Calculated properties

formula & symmetry & system & theory & remark & result & expt. \\
\hline
Cu4P & I4/m & - & PBEsol+D3(BJ) & - & near-Fermi-level density of states (DOS, window half-width ≈ 0.2 eV) 0.291 states/eV per atom & - \\
NbMoN & Pmn2$_1$ & - & hybrid DFT (HSE06) & - & near-Fermi-level density of states (DOS, window half-width ≈ 0.2 eV) 0.518 states/eV per atom & - \\
LaCu2Si3 & P6/mmm & - & DFT (PBEsol) & - & near-Fermi-level density of states (DOS, window half-width ≈ 0.2 eV) 0.305 states/eV per atom; G$_H$ 48.22 GPa; Young's modulus (Voigt–Reuss–Hill average) 127.1 GPa; elastic constant C$_{11}$ 166.8 GPa; elastic constant C$_{12}$ 92.43 GPa; elastic constant C$_{13}$ 76.81 GPa & - \\
TaFePtPd & I$\bar{4}$m2 & +1% equibiaxial strain in (001) & MS1 & - & near-Fermi-level density of states (DOS, window half-width ≈ 0.2 eV) 0.477 states/eV per atom; average Fermi velocity 3.983 10⁵ m/s; electron spin polarization in an energy window around E$_F$ -32.28 %; highest spin magnetic moment among all atomic sites 2.234 μB; strain energy per atom 2.868 meV atom⁻¹; mean biaxial stress (tension positive) 3.164 GPa & - \\
S1 Se1 Sn2 Te2 & P3m1, #156 & (0001) biaxial strain, ε = -1% & HSEsol & - & near-Fermi-level density of states (DOS, window half-width ≈ 0.2 eV) 0.140 states/eV per atom & - \\
Hf3C2N & I4/mmm & - & MS-PBEl & - & near-Fermi-level density of states (DOS, window half-width ≈ 0.2 eV) 0.188 states/eV per atom & - \\
CV$_2$ & P$\bar{3}$m1 & applied [0001]–[1$\bar{1}$00] shear of +5.4% & AM05 & - & near-Fermi-level density of states (DOS, window half-width ≈ 0.2 eV) 0.551 states/eV per atom; average Fermi velocity 2.748 10⁵ m/s; strain energy per atom -0.038 meV atom⁻¹; stress in shear -0.143 GPa & - \\
Y$_4$CNS$_2$ & P2/m & - & OFR2 & - & near-Fermi-level density of states (DOS, window half-width ≈ 0.2 eV) 0.215 states/eV per atom & - \\
NbAg4 & I4/m & - & BEEF-vdW & - & near-Fermi-level density of states (DOS, window half-width ≈ 0.2 eV) 1.109 states/eV per atom & - \\
Ag$_2$Ni$_3$As & R$\bar{3}$m & - & DFT (PBEsol) & - & near-Fermi-level density of states (DOS, window half-width ≈ 0.2 eV) 0.682 states/eV per atom; G$_H$ 58.49 GPa; Young's modulus (Voigt–Reuss–Hill average) 156.9 GPa; elastic constant C$_{11}$ 222.3 GPa; elastic constant C$_{12}$ 122.5 GPa; elastic constant C$_{13}$ 124.5 GPa & - \\
L12 Mn$_3$Pt & - & -1.2% strain applied along the [110] axis & DFT (PBEsol) & doubtful & near-Fermi-level density of states (DOS, window half-width ≈ 0.2 eV) 0.614 states/eV per atom; average Fermi velocity 3.795 10⁵ m/s; electron spin polarization in an energy window around E$_F$ -12.40 %; highest spin magnetic moment among all atomic sites 2.599 μB; strain energy per atom -123.9 meV atom⁻¹; σ$_{uniaxial}$ (tensile > 0) -12.98 GPa & unstrained Mn3Pt (Pm-3m): ordered moment 3 μB (for Mn, 77 K, neutron powder diffraction) \\
Pd5SnAs & P4/mmm & - & vdW-DF-C09 & - & near-Fermi-level density of states (DOS, window half-width ≈ 0.2 eV) 0.499 states/eV per atom & - \\
Ti2AgAl3 & Cmmm & +1.5% biaxial strain in the (010) plane & DFT (r2SCAN) & - & near-Fermi-level density of states (DOS, window half-width ≈ 0.2 eV) 0.470 states/eV per atom; strain energy per atom 4.582 meV atom⁻¹; mean biaxial stress (tension positive) 2.944 GPa & - \\
Y$_4$CS$_3$ & I4/mmm & - & WC & - & near-Fermi-level density of states (DOS, window half-width ≈ 0.2 eV) 0.305 states/eV per atom & - \\
Mg$_3$Pt$_2$CuGa$_3$ & P$\bar{6}$2m & - & DFT (LDA) & doubtful & near-Fermi-level density of states (DOS, window half-width ≈ 0.2 eV) 0.382 states/eV per atom & - \\
Mg$_2$PtAg & P4/mmm & - & DFT (PBEsol) & doubtful & near-Fermi-level density of states (DOS, window half-width ≈ 0.2 eV) 0.317 states/eV per atom & - \\